Simulation summary

- VCoSi, (110) surface slab, slab thickness of about 12 Å, indexed in the ordered cell, Si atoms nearest the surface replaced with Ga: PBE DOS within ~0.2 eV of E_F 0.563 states/eV per atom, spin polarization near E_F 24.54 %, maximum local spin moment 1.230 Bohr magnetons
- alumotantite (aluminum tantalate), (010) slab, film thickness 16.9 Å: PBE0@PBE theoretical bandgap energy 5.93 eV
- Ga2Al3P4As (R3m), (11-20) surface, 7.8 Å film: r2SCAN+rVV10 (remark: doubtful: it includes the strain energy of another functional's geometry) surface energy σ 1.07 J/m2
- tantala (Ta₂O₅) (Pmmn), (010) slab, film thickness 6.5 Å: vdW-DF-C09 theoretical minimum direct energy gap 2.852 eV [experiment: bulk Ta2O5 (Amm2): band gap 4.0 eV (powder, diffuse reflectance)]
- SnGe₅N₈ (Pm): revPBE (remark: doubtful: it includes the strain energy of another functional's geometry) ΔH_mix relative to Sn₃N₄ (P63/m) and Ge₃N₄ (P63/m) 33.65 meV/atom
- ZrTaC₂ (P4/mmm): PBEsol DOS within ~0.2 eV of E_F 0.289 states/eV per atom
- 1T-tantalum disulfide, 2D sheet, N = 4 layers: LDA WF 5.36 eV [experiment: TaS2 (P-3m1): work function 5.2 eV]
- In₃PAs₂ (C222₁), (110) slab, film thickness 11.4 Å: PBEsol ionization energy 4.95 eV
- SnPt₂Se₆ (P3̄m1), Sb_Se (site 1 of 3), 1 out of 24: r2SCAN+D3(BJ) a-axis lattice constant 3.778 Å, lattice parameter c 16.52 Å, mean dopant-site bond length (CN = 3) 2.627 Å, ΔV/V (per-atom volumes) -0.345 %
- TaW₅N₆ (P3m1): SCAN DOS within ~0.4 eV of E_F 0.649 states/eV per atom
- TiW₂MoSe₄Te₃S (Pm): PBE+D3(BJ) mean bond length at the W site for 6-fold coordination 2.596 Å, mean bond length at the Ti site for 6-fold coordination 2.647 Å
- MgBeO2 (P3m1), (11-20) surface, 13.5 Å film: PBEsol theoretical bandgap energy 3.48 eV
- CdInGaS₄ (Ama2): PET-MAD-S 1.6 (machine-learned potential) mean atomic volume 24.8 A^3/atom [experiment: CdInGaS4 (P3m1): volume 24.13 Å³/atom (diffraction)]
- InAlSb₂ (R3m), (112̄0) slab, film thickness 6.7 Å: HSE06 ionization energy 5.12 eV
- Be2PI (R3m), sheet, 2 layers: r2SCAN+D3(BJ)-ATM energy of cleavage 0.35 J/m2
- WVN₂ (P3̄m1): WC DOS within ~0.2 eV of E_F 0.500 states/eV per atom, Fermi velocity averaged over the Fermi surface 4.890 10⁵ m/s